Calculated properties

compound  symmetry  system  method  remark  result  experimental value
HfNi$_4$As$_2$  P4$_2$/mnm  -  DFT-r2SCAN  -  bulk modulus K 191 GPa  -
trisodium phosphate (Na$_3$PO$_4$)  Pmn2$_1$  -  DFT-r2SCAN  -  net magnetic moment μ 0.00 Bohr magnetons per atom  -
Sr$_2$Ag$_{16}$Hg  R3m  -  DFT-r2SCAN  -  crystallographic density D$_x$ 9.07 g/cm^3; energy relative to competing phases 16 meV/atom; atomization energy per atom 2.74 eV atom⁻¹; DOS(E$_F$) 0.32 per eV per atom  -
Mg$_2$GaSbN$_4$  Pmn2$_1$  -  DFT-r2SCAN  -  modulus of rigidity 75 GPa; Young's modulus 191 GPa  -
(130)-oriented Bi$_3$SiS$_6$ surface  Cmc2$_1$  -  r2SCAN+rVV10  perhaps lowered by a distortion  surface energy per unit area 0.26 J/m²  -
calcium indium sulfide (CaIn$_2$S$_4$)  Imma  -  DFT-r2SCAN  -  electronic contribution to the dielectric constant from r2SCAN 6.24  -
Eu2Te5  Cmcm  -  r2SCAN+rVV10  the magnetic order is undecided  max. atomic moment 6.67 Bohr magnetons; magnetization 0.34 T; magnitude of the spin polarization at the Fermi level 33 %; energy by which FM order is favored over the best competing order 0.0 meV per magnetic atom  -
DyRh2P2  P4/nmm  (112)-oriented surface  DFT-r2SCAN  -  work function 4.30 eV  -
MgSnN2  Pna21  -  derived from HSE06, and from the study of doping limits (r2SCAN, against HSE06's band edges)  -  energy span from the hole-doping limit to the electron-doping limit 1.70 eV  -
Sr3Cu11  Immm  -  r2SCAN+rVV10  -  modulus of rigidity 32 GPa; Young's modulus 84 GPa  -
Ag2HgSnTeS3  Cm  -  DFT-HSE06  -  calculated E$_g$ (direct) 0.66 eV  -
chromium silicon telluride (CrSiTe$_3$)  R$\bar{3}$  -  DFT-r2SCAN  -  bulk modulus K 22 GPa  bulk modulus 37 GPa
(01$\bar{1}$5)-oriented Y$_4$Sb$_3$Se surface  R$\bar{3}$m  -  DFT-r2SCAN  -  work function 3.61 eV  -
CaGaP  Pnma  -  r2SCANh  -  net magnetic moment μ 0.00 Bohr magnetons per atom  -
Nb$_2$Cu  Fmmm  -  DFT-r2SCAN  -  net magnetic moment μ 0.00 Bohr magnetons per atom  -
SrAgSF  P4/nmm  -  the study of doping limits (r2SCAN+rVV10, against HSE06's band edges)  -  n-type dopability limit below the conduction-band minimum (CBM) 1.52 eV; E$_{pin}$(p-type) − E$_{VBM}$ -0.37 eV; larger of the doping-limit offsets E$_C$ − E$_{lim}$(n) and E$_{lim}$(p) − E$_V$ 1.52 eV  -
SrCd$_3$O$_4$  Cmmm  -  HISS  -  calculated E$_g$ (HISS) 2.27 eV; offset of the lowest direct gap above the band gap calculated with HISS 0.01 eV  -
AgIn5Te8  P-42m  -  DFT-HSE06  -  calculated E$_g$ (direct) 1.09 eV; calculated E$_{gap}$ with SO coupling 0.86 eV  band gap 1.11 eV (optical); AgIn5Te8 (alloy, I-42m): band gap 0.99 eV (UV-vis absorption)
CdGeAsP  I2$_1$2$_1$2$_1$  -  r2SCAN+rVV10  -  mean atomic volume 23.5 A^3/atom  -
Ca$_2$NiTeO$_6$  P2$_1$/c  -  r2SCAN+U  -  modulus of rigidity 74 GPa; Young's modulus 190 GPa  -
Mn$_2$Pt$_5$Al  Cmmm  elements: metals  DFT-r2SCAN  -  lowest E$_f$ (antisite pair) 0.21 eV  -
In15VSe16S8  Cm  -  r2SCAN+rVV10  -  mean atomic volume 32.5 A^3/atom  -
AgIrS$_2$  R$\bar{3}$m  -  r2SCAN+rVV10  -  formation energy from the elements -0.37 eV atom⁻¹  -
Hf$_2$NiAl$_3$  R$\bar{3}$m  -  RPBE  −2.22 eV on another face  oxygen adsorption energy calculated with the RPBE functional -2.62 eV  -
Ba$_3$Er$_2$O$_5$Cl$_2$  I4/mmm  -  DFT-r2SCAN  -  mean atomic volume 19.9 A^3/atom  -
ZrNi4In  F-43m  elements: metals  DFT-PBEsol  -  lowest E$_f$ (antisite pair) 1.06 eV  -
germanium diselenide (GeSe$_2$)  Fdd2  (010) slab, against: water  band alignment in G0W0 (on r2SCAN's bands)  about 0.4 eV less on a face of like energy  conduction-band margin for H₂ generation at pH 7 from one-shot GW 0.08 eV; G0W0 limiting driving force for water splitting at pH 7 0.08 eV  -
Be$_8$Cd$_7$PbSn$_{16}$P$_{32}$  P$\bar{4}$  -  r2SCANh  -  calculated E$_{gap}$ with SO coupling 0.49 eV; crystallographic density D$_x$ 4.53 g/cm^3; energy relative to competing phases 55 meV/atom  -
SmCo4B  P6/mmm  -  DFT-r2SCAN  -  formation energy from the elements -0.18 eV atom⁻¹  -
NdAuAl  Pnma  -  DFT-r2SCAN  4f moments left out  net magnetic moment μ 0.00 Bohr magnetons per atom  -
bismuth dioxide (BiO$_2$)  C2/c  -  the study of doping limits (r2SCAN+rVV10, against HSE06's band edges)  -  E$_{pin}$(p-type) − E$_{VBM}$ 0.79 eV  -
Y$_2$O$_2$(O$_2$)  C2/m  start: r²SCAN  G0W0@r2SCAN  -  minimum over k of E$_c$(k) − E$_v$(k) in r2SCAN-based G0W0 6.63 eV; G₀W₀/r²SCAN gap difference E$_g$(direct) − E$_g$(fundamental) 0.22 eV  -